Crystal; Symmetry; Case; Theory; Remark; Result; experiment
trivanadium tetrasulfide(110); C2/m; 9.2 Å thick film; PBEsol; not the ground state; surface formation energy 1.12 J m⁻²; -
CuO₄Zn₃; Pm-3m; -; PBEsol+DMFT; -; "largest local d moment surviving at long times in the paramagnet 0.924 Bohr magnetons; largest equal-time local magnetic moment of any d shell 0.963 Bohr magnetons"; -
chalcopyrite magnesium silicon phosphide; -; Mo_Mg defect, 6.25% Mo-doped; HSE06; doubtful; theoretical widest band gap in the vicinity of the Fermi level 1.083 eV; undoped MgSiP2 (chalcopyrite, I-42d): band gap = 2.34 eV (UV-vis-NIR transmittance)
Nb₂ScSi₂; P4/mbm; -; SevenNet-l3i5 (machine-learned potential); -; average volume per atom 16.9 Å3/atom; -
LaN₆Y₅; C2/m; -; r²SCAN; -; "harmonic mean of the directional hole effective masses 0.423 m0; shear modulus (VRH average) 112.8 GPa; E_VRH 274.3 GPa; VRH Poisson's ratio 0.215; polycrystalline longitudinal elastic wave velocity v_l 7.185 km s⁻¹; isotropic aggregate V_S 4.328 km s⁻¹"; -
ordered W₀.₅Mo₀.₅Se₀.₅Te₁.₅; Pmn2₁; free-standing 2D crystal, 1-layer slab; rVV10; doubtful; E_vac − E_CBM 4.07 eV; -
K2Cd2STe2; C2/m; neutral O interstitial, 28-atom cell, from the pure elements; r2SCAN+rVV10; doubtful: it includes the strain energy of another functional's geometry; E_f -0.85 eV; -
P₃RbZn₄; R-3m; Si_P defect (4-fold site), site fraction 1/12; PBEsol; doubtful: the moment doesn't fit the electron count, so bands are partly filled on this k-mesh; "net spin magnetisation per cell 0.555 Bohr magnetons; largest local magnetic moment (spin contribution) 0.097 Bohr magnetons"; -
Cu₂S₃Si(110); Cmc2₁; 5.4 Å thick film; EV93; -; E_vac − E_CBM 3.83 eV; -
CaCuSn(10-10); P-62m; 12.7 Å thick film; PBEsol; -; surface formation energy 1.00 J m⁻²; -
ReSeTe; P-1; free-standing 2D crystal, 1-layer slab; r2SCAN+D3(BJ); -; E_vac − E_CBM 3.82 eV; -
O₄RhSb(100); I4₁md; 9.8 Å thick film; MACE-MPA-0 (machine-learned potential); -; surface formation energy 0.77 J m⁻²; -
AuSnSbTe3; P21/m; Br substituting for Te (next to 3 Au, 1 Sb and 2 Sn), 1 in 12; SCAN+rVV10; doubtful: it includes the strain energy of another functional's geometry; ΔE_sub -0.87 eV; -
CoCu₂Pt₃; Pmm2; -; HSE06; -; theoretical band gap E_g 0.00 eV; -
In₂OSc₂Y₂; I4/mmm; -; r²SCAN; -; formation enthalpy -1.40 eV atom⁻¹; -
Sc₄ZnZr(110); P4/mmm; 4.5 Å thick film; vdW-DF-C09; -; D(E) averaged from about 0.2 eV below to about 0.2 eV above E_F 1.436 states/eV per atom; -
IrPt(100); P4/nmm; 9.6 Å thick film; vdW-DF; doubtful: it includes the strain energy of another functional's geometry; surface formation energy 2.35 J m⁻²; -
PtSe₂Te₂Zr; P3m1; V_Zr⁰ defect (next to 3 Se and 3 Te), 36-atom supercell, referenced to the pure elements; r²SCAN; doubtful: it includes the strain energy of another functional's geometry; E_f 5.29 eV; -
ordered Hf₁.₅Zr₁.₅In₄; Amm2; -; PET-MAD-S 1.6 (machine-learned potential); -; bulk elastic modulus 81 GPa; -
HfTaSi2C4; P3m1; -; r2SCAN+SOC; -; D(E) averaged from about 0.2 eV below to about 0.2 eV above E_F 0.347 states/eV per atom; -
AlF₇MgNa₂; Imma; -; evGW@r2SCAN; -; "theoretical widest band gap in the vicinity of the Fermi level 12.83 eV; theoretical electronic gap between occupied and empty levels 12.83 eV"; -
beta-HNSr; -; -; PBEsol; -; theoretical band gap E_g 1.94 eV; -
Hg₃S₂Se₂Te₂Zn₃; Cm; -; PET-OMat-S (machine-learned potential); -; bulk elastic modulus 46 GPa; -
ordered Ga₀.₇₅Al₀.₂₅P₀.₅Sb₀.₅(11-20); R3m; 4.1 Å thick film; BEEF-vdW; -; theoretical lowest direct band-gap energy E_dir 1.818 eV; -
Au₂Pd₉Zn; P4/mmm; Li_Pd defect (site 1 of 4), site fraction 1/18; PBEsol; -; D(E) averaged from about 0.4 eV below to about 0.4 eV above E_F 0.953 states/eV per atom; -
GaMg₄Sn₅(101); P4/mmm; 9.9 Å thick film; HISS; doubtful: it includes the strain energy of another functional's geometry; surface formation energy 0.54 J m⁻²; -
BaSi₆; Cmcm; -; HSE06; -; D(E) averaged from about 0.4 eV below to about 0.4 eV above E_F 0.258 states/eV per atom; -
Ag₂Cu₃Pt; Pmmm; Zn_Ag defect, site fraction 1/12; r2SCAN+D3(BJ); -; ΔE_sub -0.99 eV; -
Ni₃Sb(111); Pm-3m; 8.5 Å thick film; r²SCAN; -; "nearest-neighbor distance averaged over all atoms 2.537 Å; film thickness measured between the outermost atomic centers 6.813 Å; separation of the closest pair of atoms 2.518 Å"; -
ordered Ga₀.₅Al₀.₅Sb; I-42d; Ti_Al defect, site fraction 1/10; GAM; -; "net spin magnetisation per cell 1 Bohr magnetons; largest local magnetic moment (spin contribution) 0.964 Bohr magnetons"; -
Ni₆Pd(11-20); R-3m; 6.3 Å thick film; MEAM (force field); -; surface formation energy 1.89 J m⁻²; -
SnSiGe2; Imm2; (110) surface, 11.8 Å film, hydrogen-capped; vdW-DF; -; E_vac − E_CBM 3.54 eV; -